First-principles data

DFT (PBEsol) run on Li3CoO4 [Cmmm], in the Li3IrO4 lattice finished: largest spin moment on one atom = 1.205 μB
HISS run on ordered In0.25Ga0.75As [Pmm2], (010) plane strained biaxially by +0.5% finished: calculated band gap = 1.39 eV [observed: In0.25Ga0.75As (alloy, F-43m): band gap 1.18 eV (film, strained on GaAs, optical measurement)]
r²SCAN+D4 run on Cs3Au2Cl2Br3 [I4/mmm] finished: mean electronic relative permittivity = 3.332, long-wavelength refractive index (mean over directions) = 1.825
r2SCAN meta-GGA run on Pb5SnS4Se2 [P-3m1], (11-20) plane strained biaxially by +2.4% finished: calculated band gap = 0.35 eV
DFT (PBEsol) run on calcite-type sodium nitrate finished: volume = 12.4 Å³ per atom [observed: volume 12.48 Å³/atom (293 K, diffraction)]
PET-OMat-S (machine-learned potential) run on discandium carbide [P-3m1], (0001) plane strained biaxially by -1% finished: volume = 17.8 Å³ per atom
optPBE-vdW run on rhombohedral nickel trifluoride [R-3c] finished: volume = 10.9 Å³ per atom
r²SCAN+SOC run on Au2AgZn [P4/mmm], at 9 GPa finished: density of states within about 0.2 eV of the Fermi level = 0.258 states/eV per atom, mean Fermi velocity = 10.68 10⁵ m/s
optB86b-vdW run on PdAu2In [P4/mmm] finished: formation energy = -0.27 eV per atom
r²SCAN+D3(BJ) run on Hf3ZrS8 [Pm] finished: highest zone-centre vibration of the computed cell = 342.1 cm⁻¹, energy of mixing from HfS2 and ZrS2 in the R-3m structure = 0.566 meV/atom
PET-OMat-S (machine-learned potential) run on Mg2Cd3Te5 [I-4m2], +2.4% uniaxial strain along [100] finished: volume = 35.9 Å³ per atom
DFT (PBEsol) run on ZrRhCoAl [F-43m] (remark: not the ground state) finished: formation energy = -0.72 eV per atom
PET-OMAD-S (machine-learned potential) run on TaNbAu3 [Cmcm] finished: volume = 16.9 Å³ per atom
DFT (PBEsol) run on lanthanum tantalate [Cmc2_1] finished: static dielectric constant = 45.7 [observed: LaTaO4 (monoclinic P21/c): static permittivity 21.2 (ceramic, 300 K, infrared reflectivity fit)]
TM run on dicesium hexachloroplutonate [P-3m1] finished: largest spin moment on one atom = 4.273 μB
DFT (PBEsol) run on Na2Tl3Br5 [C2/m] (remark: without LO-TO splitting) finished: highest zone-center phonon frequency = 150 cm⁻¹
PET-OMat-S (machine-learned potential) run on KRhS2 [R-3m] finished: lowest optical phonon at the zone centre (negative if imaginary) = -89.87 cm⁻¹
SG4 run on Nb2Ru [Fmmm] finished: density of states within about 0.4 eV of the Fermi level = 0.889 states/eV per atom
r2SCAN meta-GGA run on rock-salt indium monotelluride, uniaxial strain ε = -3% along [111] finished: lattice constant a = 6.213 Å, density = 6.722 g/cm³, mean distance to the nearest neighbour = 3.106 Å, shortest distance from In to its first shell of neighbours = 3.106 Å, longest distance from In to its first shell of neighbours = 3.106 Å, mean transverse strain = 1.085 % [observed: InTe (NaCl type, Fm-3m): a = 6.154 Å (metastable, retained from high pressure, X-ray powder diffraction); unstrained InTe (tetragonal, I4/mcm): density 6.29 g/cm³]
r2SCAN meta-GGA run on NbAs [I41md] (remark: without LO-TO splitting) finished: highest zone-center phonon frequency = 268 cm⁻¹ [observed: highest zone-centre phonon 275 cm⁻¹ (body-centred tetragonal, non-centrosymmetric (C4v), single crystal, 300 K, Raman spectroscopy)]
DFT-LDA run on MoGe [Pm-3m] finished: density of states within about 0.2 eV of the Fermi level = 1.212 states/eV per atom
SevenNet-l3i5+D3(BJ) (machine-learned potential) run on Ba2HFCl2 [P-4m2] finished: formation energy = -2.57 eV per atom
DFT-LDA run on HfTiMnRh [P4mm] finished: lowest optical phonon at the zone centre (negative if imaginary) = 111.6 cm⁻¹
PBEsol+SOC run on FrPb2F5 [I4/mmm] finished: calculated band gap = 3.08 eV